Calculated properties

PBEsol predicts that trigonal TiSiC<sub>2</sub> (space group P3m1) has a C<sub>13</sub> of 136.5 GPa, a C<sub>33</sub> of 187.4 GPa, a C<sub>44</sub> of 71.88 GPa, a Poisson's ratio (Voigt–Reuss–Hill average) of 0.311, a speed of sound (longitudinal, polycrystalline) of 8.847 km s⁻¹ and a transverse acoustic velocity v<sub>T</sub> in polycrystalline form of 4.634 km s⁻¹.
PBEsol on HSE06 bands + spin-orbit coupling gives zinc-blende AlAs (space group F-43m) (-0.5% uniaxial strain along [001]) a 300 K electron mobility averaged over x, y and z of 462.8 cm² V⁻¹ s⁻¹, a μ<sub>e</sub> along the stress axis at 300 K of 318.1 cm² V⁻¹ s⁻¹, an electron mobility μ<sub>e</sub> at 300 K averaged over directions normal to the stress axis of 535.2 cm² V⁻¹ s⁻¹, a hole mobility at 300 K averaged over x, y and z of 191.7 cm² V⁻¹ s⁻¹, a μ<sub>p</sub> (∥ stress, 300 K) of 199.2 cm² V⁻¹ s⁻¹ and a mean transverse hole mobility μ<sub>h</sub> (⊥ loading axis, T = 300 K) of 188.0 cm² V⁻¹ s⁻¹. When AlAs (F-43m) is measured, the electron mobility is 280 cm²/(V s) (300 K, weak doping limit). When unstrained AlAs (zincblende, F-43m) is measured, the hole mobility is 0.02 m²/(V s) (298 K).
PET-OMAD-S (machine-learned potential) gives trigonal Hf<sub>2</sub>TiC<sub>2</sub>N (space group P-3m1) a G<sub>Hill</sub> of 177.4 GPa, a Hill-averaged Young's modulus of 427.5 GPa, a C<sub>11</sub> of 466.2 GPa, a C<sub>12</sub> of 123.4 GPa, a C<sub>13</sub> of 133.8 GPa and a C<sub>33</sub> of 457.1 GPa.
Stillinger-Weber (force field) gives zinc-blende cadmium telluride (+2.4% uniaxial strain along [110]) a volume per atom of 35 Å³/atom. Experimentally, unstrained CdTe (F-43m) has a volume of 34.01 Å³/atom (diffraction).
PBEsol predicts that trigonal ordered In<sub>0.5</sub>Ga<sub>0.5</sub>P (space group P3m1) has a C<sub>13</sub> of 36.87 GPa, a C<sub>33</sub> of 159.0 GPa, a C<sub>44</sub> of 32.53 GPa, a Poisson's ratio (Voigt–Reuss–Hill average) of 0.271, a Vickers hardness (empirical model) of 5.945 GPa and a speed of sound (longitudinal, polycrystalline) of 5.273 km s⁻¹.
PBEsol predicts that tetragonal ordered Al<sub>0.5</sub>Ga<sub>0.5</sub>P (space group P-4m2) has a mass per unit volume of 3.245 g cm⁻³, an average nearest-neighbour interatomic distance of 2.362 angstrom, an a of 3.859 angstrom, a lattice constant c of 5.452 angstrom and an average Al-site bond length (4 nearest neighbors) of 2.364 angstrom.
LDA gives tetragonal InBN<sub>2</sub> (space group P-4m2) a θ<sub>D</sub> from elastic constants of 666.3 K.
HSEsol gives 3R-CuLaO<sub>2</sub> a calculated lowest direct bandgap of 3.929 eV.
GLLB-SC gives rhombohedral silver nitrate (space group R-3c) (on the lattice of NaNO3) (remark: doubtful) a conduction-band effective mass of 2.54 m_0.
PBEsol predicts that Hf2CO (space group R3m) has a N(E) within ~0.2 eV of E<sub>F</sub> of 0.393 states/eV per atom, an unscreened plasma energy averaged over polarisation directions of 3.787 eV, a Drude plasma frequency for light polarized in the basal plane of 3.669 eV, an unscreened plasma frequency along c of 4.014 eV, a direction-averaged resistivity scaling figure of merit (ρ<sub>0λ</sub>) of 16.79 10⁻¹⁶ Ω m² and a bulk resistivity × MFP, basal plane of 18.59 10⁻¹⁶ Ω m².
PBEsol predicts that cubic BaCd (space group Pm-3m) has a N(E) within ~0.2 eV of E<sub>F</sub> of 0.707 states/eV per atom, a mean Fermi speed of 6.327 10⁵ m/s, an unscreened plasma energy averaged over polarisation directions of 4.680 eV and a direction-averaged resistivity scaling figure of merit (ρ<sub>0λ</sub>) of 15.12 10⁻¹⁶ Ω m².
PBEsol predicts that tetragonal HfZrAlN<sub>3</sub> (space group I4mm) has a N(E) within ~0.2 eV of E<sub>F</sub> of 0.192 states/eV per atom, a G<sub>Hill</sub> of 190.0 GPa, a Hill-averaged Young's modulus of 458.7 GPa, a C<sub>11</sub> of 520.3 GPa, a C<sub>12</sub> of 143.2 GPa and a C<sub>13</sub> of 129.3 GPa.
r2SCAN gives tetragonal In<sub>2</sub>AlP<sub>2</sub>Sb (space group I-4m2) a conduction-band effective mass of 0.10 m_0.
r²SCAN+rVV10 predicts that tetragonal Sr<sub>2</sub>Bi (space group I4/mmm) (remark: doubtful: it includes the strain energy of another functional's geometry) has a formation energy of -0.9 eV/atom.
r²SCAN+D3(BJ) predicts that cubic magnesium silicide (space group Fm-3m) (-1.6% biaxial strain in the (001) plane) has a volume per atom of 20 Å³/atom. Experiment gives unstrained Mg2Si (Fm-3m) a volume of 21.22 Å³/atom (diffraction).
PBE gives trigonal ZrNb<sub>2</sub>C<sub>3</sub> (space group P-3m1) (on the lattice of TaNb2C3) a N(E) within ~0.2 eV of E<sub>F</sub> of 0.307 states/eV per atom.
PBE predicts that tetragonal Al<sub>3</sub>AsSb<sub>2</sub> (space group I-4m2) has a volume per atom of 28 Å³/atom.
PBEsol predicts that tetragonal RhPtAl<sub>2</sub> (space group P4/mmm) (remark: without LO-TO splitting) has an ω<sub>max</sub>(Γ) of 390 cm^-1.
WC gives cubic boron phosphide (+2.4% biaxial strain in the (001) plane, other dimensions held) a directionally averaged hole effective mass (harmonic mean) of 0.269 m_0.
PET-OMat-S (machine-learned potential) predicts that GaYN2 (space group P-4m2) (remark: without LO-TO splitting) has an ω<sub>max</sub>(Γ) of 580 cm^-1.
PET-OMat-S (machine-learned potential) predicts that tetragonal ScAl<sub>2</sub>N<sub>3</sub> (space group I-4m2) has a formation energy of -1.4 eV/atom.
PBE gives D022 vanadium trialuminide (-2.4% uniaxial strain along [110]) (remark: doubtful) a N(E) within ~0.2 eV of E<sub>F</sub> of 0.191 states/eV per atom.
PBE gives OsSi (space group Pm-3m) (remark: doubtful) a N(E) within ~0.2 eV of E<sub>F</sub> of 0.147 states/eV per atom.
PBEsol predicts that zinc-blende ZnSe (space group F-43m) (-2% biaxial strain in the (111) plane) (remark: without LO-TO splitting) has an ω<sub>max</sub>(Γ) of 220 cm^-1. Measurements on unstrained ZnSe (zincblende, F-43m) find a highest zone-centre phonon of 207 cm⁻¹ (Raman scattering).
PBEsol predicts that w-aluminum nitride (+2.4% uniaxial strain along [1-100]) has a speed of sound (longitudinal, polycrystalline) of 10.41 km s⁻¹, a transverse acoustic velocity v<sub>T</sub> in polycrystalline form of 6.054 km s⁻¹ and a θ<sub>D</sub> from elastic constants of 910.3 K. Experiment gives unstrained AlN (P63mc) a longitudinal speed of sound of 10400 m/s (single crystal, thickness extensional mode), a transverse speed of sound of 6360 m/s and a Debye temperature of 1150 K (298 K).
r2SCAN predicts that O3-NaCoO2 (space group R-3m) (+0.5% biaxial strain in the (0001) plane) has an a of 2.899 angstrom, a lattice constant c of 15.40 angstrom, a mass per unit volume of 5.065 g cm⁻³, an average nearest-neighbour interatomic distance of 2.031 angstrom, a shortest O–X distance (X in the first shell) of 1.940 angstrom and a maximum first-shell bond length around oxygen of 1.940 angstrom. Measurements on unstrained NaCoO2 (O3 three-layer trigonal, R-3m) find a = 2.889, c = 15.609 Å (single crystal, hexagonal setting, single-crystal diffraction).
PBEsol gives cubic NbMo (space group Pm-3m) (1 + 1 superlattice) a speed of sound (longitudinal, polycrystalline) of 6.003 km s⁻¹, a transverse acoustic velocity v<sub>T</sub> in polycrystalline form of 2.985 km s⁻¹ and a θ<sub>D</sub> from elastic constants of 393.2 K. When Nb0.5Mo0.5 (alloy, bcc, Im-3m) is measured, the Debye temperature is 380 K (calorimetric).
PBEsol gives rock-salt KBr (space group Fm-3m) a speed of sound (longitudinal, polycrystalline) of 3.066 km s⁻¹, a transverse acoustic velocity v<sub>T</sub> in polycrystalline form of 1.705 km s⁻¹ and a θ<sub>D</sub> from elastic constants of 172.4 K. In the lab, it shows a longitudinal speed of sound of 3.075 km/s (isotropic speed), a transverse speed of sound of 1.7 km/s (at 298 K) and a Debye temperature of 173 K (0 K).
PBEsol gives GaAlSb2 (space group C222) (remark: without LO-TO splitting) an ω<sub>max</sub>(Γ) of 257 cm^-1.
HSE06@PBE predicts that wurtzite CdSe (space group P63mc) (at 2 GPa) has a calculated bandgap energy of 1.5 eV. Measurements on CdSe (P63mc) at ambient pressure find a band gap of 1.75 eV (298 K).
GW (G0W0@PBEsol) gives rock-salt magnesium selenide a calculated lowest direct bandgap of 3.829 eV. When MgSe (zinc blende, F-43m) is measured, the band gap is 4.05 eV (300 K).
MACE-MPA-0 (machine-learned potential) predicts that CaF2-type PtGa<sub>2</sub> has a speed of sound (longitudinal, polycrystalline) of 3.303 km s⁻¹, a transverse acoustic velocity v<sub>T</sub> in polycrystalline form of 1.274 km s⁻¹ and a θ<sub>D</sub> from elastic constants of 163.9 K.